tetragonal Ba2Sr2SO3 (I4/mmm); r2SCAN meta-GGA; calculated band-gap energy 2.16 eV
monoclinic MgZn3Si2O8 (C2), neutral Si monovacancy (VSi), supercell size: 28 atoms; DFT-LDA; cell spin magnetic moment 4 Bohr magnetons; largest atomic spin magnetic moment 0.844 Bohr magnetons
orthorhombic Sc2Se3(001) surface (Fddd), 11.4-Å-thick slab; HSE06 hybrid DFT; nearest-neighbor distance averaged over all atoms 2.619 Å; geometric slab thickness excluding atomic radii 9.668 Å; separation of the closest pair of atoms 2.555 Å
Hf2ZrS4Se2 (Cm), sheet, 1 layer; HISS+SOC (remark: doubtful); average electron effective mass 0.42 m₀
tetragonal NbRh3In2 (P4/mmm); WC; calculated band-gap energy 0.00 eV
CdAt2, neutral At-on-Cd antisite defect (AtCd) in a sheet, supercell size: 36 atoms; HSE12 (remark: doubtful); calculated largest spacing between adjacent energy levels near the Fermi level 1.348 eV
orthorhombic Fr2Ga3 (Fmmm), In replacing Ga (InGa) (5-fold site), 1 of 18 replaced; DFT (PBEsol); substitutional energy 0.11 eV
monoclinic La6BiSe5(010) surface (C2/m), 6.5-Å-thick slab; r2SCAN meta-GGA; calculated band-gap energy 0.00 eV
rhombohedral MgSc2Hf (R-3m), neutral Sc-on-Hf antisite defect (ScHf), relative to the pure elements, supercell of 36 atoms; HSE06 hybrid DFT (remark: doubtful: it includes the strain energy of another functional's geometry); ΔEf -0.08 eV
tetragonal Rb2Cu2TiS4 (P42/mcm); r2SCAN meta-GGA; a 5.591 Å; cell parameter along the c axis 13.29 Å; vs observed: a = 5.605, c = 13.154 Å (153 K, diffraction)
CsCl-type YAl(110) surface, 12.6-Å-thick slab; DFT (PBEsol); electron work function 3.54 eV
tetragonal Hf8B3C5 (I4/mmm); r2SCAN meta-GGA (remark: doubtful); mixing enthalpy with respect to Fm-3m HfC and Fm-3m HfB 25.01 meV per atom
trigonal Ag9In5 (P3m1), Al replacing In (AlIn) (site 2 of 5), x_Al = 20%; rVV10; mean density of states in a window of roughly ±0.4 eV centred on EF 0.322 states/eV per atom
tetragonal La5Ag3(110) surface (P4/mmm), 13.3-Å-thick slab; r2SCAN meta-GGA; mean density of states in a window of roughly ±0.2 eV centred on EF 1.076 states/eV per atom
Rb2PdF3Br (Amm2), (110) surface, 7.2 Å film; vdW-DF-C09 (remark: doubtful: it includes the strain energy of another functional's geometry); surface energy per unit area 0.39 J/m^2
monoclinic AlNbO4(001) surface, 18.5-Å-thick slab; HSE06@PBE; calculated minimum direct band gap 5.375 eV